At the r2SCAN meta-GGA level, the neutral Hf vacancy (V_Hf) in Hf3As2S3 (P-62m, No. 189) (24 atoms/cell) (remark: doubtful: the average over energy may be far from the value at the Fermi level itself, and can even change the other way) shows a DOS near EF (about ±0.4 eV) of 0.101 states/eV per atom.
At the DFT (PBEsol) level, In incorporated on the Sn sublattice (In_Sn) in a sheet of SnO (x_In = 12.5%) shows a thickness between the outermost atoms of 2.387 Å, a mean dopant–neighbour distance over the 4 closest atoms of 2.219 Å and a relative change in area per atom of 1.150 %.
At the DFT (PBEsol) level, Zn3MgO4 (P3m1, No. 156) (-2% biaxial strain in the (0001) plane) shows a cell length a of 3.186 Å and a unit-cell edge length c of 10.57 Å.
At the r2SCAN meta-GGA level, NiPdSi(10-10) surface (P-62m, No. 189) (t_film = 21.3 Å) shows a calculated VBM–CBM gap of 0.0 eV.
At the DFT-LDA level, the neutral As vacancy (V_As) in GaInPAs (R3m, No. 160) (28-atom supercell, +1.5% in-plane biaxial strain, (0001)-oriented in the ordered crystal's frame, pure-element reservoirs) shows an energy of formation of 2.0 eV.
At the DFT (PBE) level, SnSi5(11-20) surface (P3m1, No. 156) (4.0 Å layer with hydrogen surface passivation) shows a surface formation energy with respect to the bulk and H2 molecules of 0.105 J/m2.
At the DFT (PBEsol) level, Cr3WO8 (Cmmm, No. 65) shows a DOS near EF (about ±0.4 eV) of 0.291 states/eV per atom, a spin polarization near the Fermi level of 69.01 % and a largest local magnetic moment (spin contribution) of 2.491 μ_B.
At the DFT (PBEsol) level, an atomically thin sheet of ScTeI (remark: doubtful) shows an electron affinity (EA) of 4.5 eV.
At the DFT (PBEsol) level, Rh2O3(II)-type Al2O3(010) surface (t_film = 7.2 Å) shows an electron affinity (EA) of 4.0 eV. Experiment gives Al2O3 (phase not stated) an electron affinity of 1 eV.
According to DFT (PBE), the (001) surface of B20 MnSi (P213) (6.7 Å film) has a vacuum work function of 4.3 eV.
According to r2SCAN meta-GGA, Ti incorporated on the Ta sublattice (Ti_Ta) in MoWTaP3 (P3m1, No. 156) (on 1 of 4 sublattice sites) has a cell length a of 3.252 Å, a unit-cell edge length c of 9.710 Å, a mean dopant–neighbour distance over the 6 closest atoms of 2.508 Å and a volume change per atom of -0.347 %.
According to PET-OMAD-S (machine-learned potential), Al4InYN6 (Cm, No. 8) has a V/N of 12 Å³ per atom.
At the DFT (PBE) level, MoAs (I41md, No. 109) (+0.5% biaxial strain in the (001) plane) shows a DOS near EF (about ±0.4 eV) of 0.680 states/eV per atom.
According to rSCAN, an atomically thin sheet of MoSeTe (remark: doubtful) has an electron affinity (EA) of 4.3 eV.
At the PET-OMAD-S (machine-learned potential) level, chalcopyrite CdSnP2 (I-42d) shows a V/N of 25 Å³ per atom.
According to DFT (PBEsol), the (010) surface of orthorhombic CsPbBr3 (Pnma) (6.8 Å film) has an average nearest-neighbor distance of 2.980 Å, a slab thickness between the outermost nuclei of 7.105 Å and a shortest nearest-neighbor distance of 2.784 Å.
At the DFT (PBEsol) level, a neutral Ga vacancy in CsGaS2-mC16 (C2/c) (32-atom cell) shows a largest local magnetic moment (spin contribution) of 0.186 μ_B.
At the DFT (PBEsol) level, L21 AlRu2Ta(110) surface (t_film = 4.3 Å) shows a vacuum work function of 4.8 eV.
At the r2SCAN meta-GGA level, the (001) surface of GeSiO4 (C2) (6.3 Å film) shows a surface energy σ of 1.4 J/m2.
At the DFT (PBE) level, TiTaCAl(11-20) surface (R3m, No. 160) (t_film = 4.6 Å) shows a vacuum work function of 3.8 eV.
According to r2SCAN+rVV10, Re2MoO9 (P-3m1) has a DOS near EF (about ±0.4 eV) of 0.180 states/eV per atom.
According to DFT (PBEsol), Al2Ga2Sc3LuO12 (R3, No. 146) (remark: doubtful: it includes the strain energy of another functional's geometry) has an alloy formation enthalpy from the R3 parent compounds Lu2GaAlO6 and Sc2GaAlO6 of 2.096 meV per atom.
At the DFT (PBE) level, a neutral Ge vacancy (site 1 of 2) in 4H-Ge (P63/mmc) (32-atom cell) (remark: doubtful) shows a total spin magnetic moment of the cell of 0.333 μ_B and a largest local magnetic moment (spin contribution) of 0.032 μ_B.
According to GFN1-xTB (tight binding), a neutral H interstitial defect (H_i) in TiS2 (P-3m1, No. 164) (27 atoms/cell) (remark: doubtful: it relaxed to a cell whose proportions differ from the given one's by over 8%) has a DOS near EF (about ±0.4 eV) of 0.556 states/eV per atom.
According to r2SCAN meta-GGA, the (001) facet of stishovite (SiO2) (P42/mnm, No. 136) (t_film = 6.7 Å) has a calculated VBM–CBM gap of 3.3 eV. Experimentally, bulk SiO2 (P42/mnm) has an optical gap of 8.75 eV (single crystal, 290 K, optical absorption threshold).
At the DFT (PBEsol) level, 9R Li(11-20) surface (R-3m, No. 166) (t_film = 4.6 Å) shows an average nearest-neighbor distance of 2.968 Å, a slab thickness between the outermost nuclei of 3.168 Å and a shortest nearest-neighbor distance of 2.968 Å.
According to DFT (PBE), SnC3Si20 (P3m1, No. 156) (remark: doubtful: the cell and its end members may not have kept one structure) has an alloy formation enthalpy from the P3m1 parent compounds SnSi5 and CSi5 of -8.007 meV per atom.
According to MACE-MPA-0 (machine-learned potential), NiPt2Pd(110) surface (Pmmm, No. 47) (t_film = 8.9 Å) has a surface energy σ of 1.6 J/m2.
At the PBE+U level, NiNaKF6 (F-43m, No. 216) (remark: doubtful) shows a hole eff. mass (directional harmonic avg.) of 4.291 m_0.
According to DFT (PBE), Na2CsBO3 (Pmmn, No. 59) has a cell length a of 5.861 Å, a lattice parameter b of 6.324 Å, a unit-cell edge length c of 5.679 Å, a crystallographic density Dx of 3.750 g cm⁻³, an average nearest-neighbor distance of 1.912 Å and an average nearest-neighbor distance around Cs (CN = 24) of 3.379 Å. When Na2CsBO3 (Pmmn) is measured, a = 6.263, b = 5.797, c = 5.601 Å (single crystal, single-crystal four-circle diffraction, on the paper's own axes).
According to DFT (PBEsol), Ag incorporated on the Hg sublattice (Ag_Hg) in HgCs2S2 (P21/c, No. 14) (on 1 of 6 sublattice sites) has a total spin magnetic moment of the cell of 1.001 μ_B and a largest local magnetic moment (spin contribution) of 0.200 μ_B.
At the PBE0@PBE level, β-Ge3N4(0001) surface (P63/m, No. 176) (t_film = 4.7 Å) shows an ionization energy of 7.3 eV.